Computed values

DFT-HSE06 predicts that CsNbMoO6 (Imma) has a computed energy band gap of 3.49 eV. DFT-HSE06 predicts that PbRu(CN)4 (P21, monoclinic) has a computed energy band gap of 2.82 eV. G0W0 with spin-orbit coupling predicts that LiGaH4 (I41/a, tetragonal) has a computed energy band gap of 6.12 eV. DFT-HSE06 gives Si2P4O3F2 (P21) a computed energy band gap of 1.70 eV. DFT-HSE06 predicts that Y2CSe (R-3m, rhombohedral) has a computed energy band gap of 0.37 eV. Measurements on MgSe (zincblende, F-43m) find a band gap of 4.0 eV. DFT-HSE06 predicts that MgSe (P63/mmc, hexagonal) has a computed energy band gap of 2.92 eV. GW (G₀W₀@r2SCAN) predicts that double perovskite Ba2MgTeO6 has a computed energy band gap of 4.74 eV. vdW-DF-cx predicts that NbO2Br (Ama2, orthorhombic) has a computed energy band gap of 1.52 eV. DFT-HSE06 predicts that BaAg2Se2 (P-3m1, trigonal) has a computed energy band gap of 1.61 eV. vdW-DF-cx gives TaNbS2Cl2 (P3m1) a computed energy band gap of 0.75 eV. Experimentally, Li2GeTeO6 (R3) has a band gap of 4.65 eV (powder, diffuse reflectance). DD-r2SCANH with spin-orbit coupling gives Li2GeTeO6 (R3) a computed energy band gap of 6.92 eV. DFT-HSE06 predicts that Mg2GaNbO6 (R3) has a computed energy band gap of 5.07 eV. In the lab, PbI2 (P-3m1) shows a band gap of 2.3 eV (hexagonal, 300 K, direct). DFT-HSE06 gives 2H-PbI2 (P-3m1, trigonal) a computed energy band gap of 2.91 eV. Experimentally, BiNbO4 (P-1) has an optical gap of 3.36 eV (at an unstated temperature, by diffuse reflectance, on a polycrystal). DFT-HSE06 predicts that BiNbO4 (P-1, triclinic) has a computed energy band gap of 3.85 eV. DFT-r2SCAN predicts that BaGa2O3S (Imm2, orthorhombic) has a computed energy band gap of 3.59 eV. DFT-HSE06 predicts that Pb4ZrTi3O12 (I4mm, tetragonal) has a computed energy band gap of 3.45 eV. DFT-r2SCAN gives Pd5InGe (I4mm, tetragonal) a computed energy band gap of 0.00 eV. DD-r2SCANH with spin-orbit coupling gives NaZn4AsTe3 (P63mc, hexagonal) a computed energy band gap of 2.10 eV. In experiments on Zn3WN4 (Pmn21), the band gap is 4.0 eV (powder, diffuse reflectance). DD-r2SCANH with spin-orbit coupling predicts that Zn3WN4 (I-42m, tetragonal) has a computed energy band gap of 3.58 eV. DFT-HSE06 gives Lu2TaReN6 (Pc, monoclinic) a computed energy band gap of 1.69 eV. r2SCAN+rVV10 gives ordered Rb0.5K0.5Au2 (Cmcm, orthorhombic) a computed energy band gap of 0.00 eV. r2SCAN+rVV10 gives Br4Cl3F (Amm2) a computed energy band gap of 1.83 eV. DFT-HSE06 gives MgGe2O4 (P2/m, monoclinic) a computed energy band gap of 3.55 eV. DFT-HSE06 gives LuAgTe2 (P-421m, tetragonal) a computed energy band gap of 1.42 eV. DFT-HSE06 gives Cd2GeSiAs4 (I-4, tetragonal) a computed energy band gap of 1.01 eV. DFT-HSE06 gives Na3RhF6 (Fm-3m, cubic) a computed energy band gap of 4.64 eV. DFT-HSE06 predicts that Sn2SiSF6 (P1, triclinic) has a computed energy band gap of 3.45 eV. PBE0 gives K2SnF6 (P-31c, trigonal) a computed energy band gap of 8.63 eV. DFT-HSE06 gives Ba3ZnS4 (Cmc21, orthorhombic) a computed energy band gap of 3.33 eV. r2SCAN+rVV10 gives SrHg2P2 (P-3m1, trigonal) a computed energy band gap of 0.00 eV. DFT-HSE06 gives NaTlBi2Se4 (R-3m, rhombohedral) a computed energy band gap of 1.04 eV. DFT-r2SCAN gives Sc4Rh7Ge6 (Im-3m) a computed energy band gap of 0.00 eV.